1. orthorhombic VTiO₄ in Pmc2₁: DFT (r2SCAN) maximum site-projected spin moment 0.800 Bohr magnetons
2. cubic CrInCs₂I₆(110) surface in Fm3̄m, 8.3 Å thick: HISS (remark: not the ground state) maximum site-projected spin moment 3.394 Bohr magnetons
3. triclinic Te₆Se₁₇IO₆ in P1: N12 (remark: doubtful: the moment doesn't fit the electron count, so bands are partly filled on this k-mesh) maximum site-projected spin moment 0.199 Bohr magnetons
4. trigonal Fe₂ZrBa₃O₉ in P3̄m1, K_Ba center (site 2 of 2), on 1 of 9 sublattice sites: DFT-PBEsol (remark: doubtful: the cells may differ in a second way, such as a distortion that only some of them made, so their differences needn't come from the stated change) maximum site-projected spin moment 2.956 Bohr magnetons
5. rhombohedral IrSr₄O₆ in R3̄c: DFT-PBEsol maximum site-projected spin moment 0.484 Bohr magnetons
6. rhombohedral NiPdF₂(112̄0) surface in R3̄m, 7.1 Å thick: hybrid DFT (HSE06) maximum site-projected spin moment 1.772 Bohr magnetons
7. orthorhombic Co₂CuSrF₈ in Cmmm: DFT (r2SCAN) maximum site-projected spin moment 2.858 Bohr magnetons
8. Cr₂Mg₂O₇, (110)-oriented slab, slab thickness of about 15 Å, indexed in the ordered cell, O atoms nearest the surface replaced with Se: DFT-PBEsol maximum site-projected spin moment 1.676 Bohr magnetons
9. orthorhombic MnMg₂CaSe₄ in Fmmm: LAK maximum site-projected spin moment 4.408 Bohr magnetons
10. monoclinic VRb₂F₂Cl₄ in C2/m: LDA+U maximum site-projected spin moment 1.014 Bohr magnetons
11. trigonal TiCdInCl₆(112̄0) surface in P312, 9.9 Å thick: HSEsol maximum site-projected spin moment 0.867 Bohr magnetons
12. Sr2CoWO6 in I4/m: r2SCAN+rVV10 (remark: not the ground state) maximum site-projected spin moment 2.626 Bohr magnetons; vs observed: Sr2CoWO6 (P21/c): ordered moment 2.35 μB (powder, for Co, 4 K, neutron diffraction)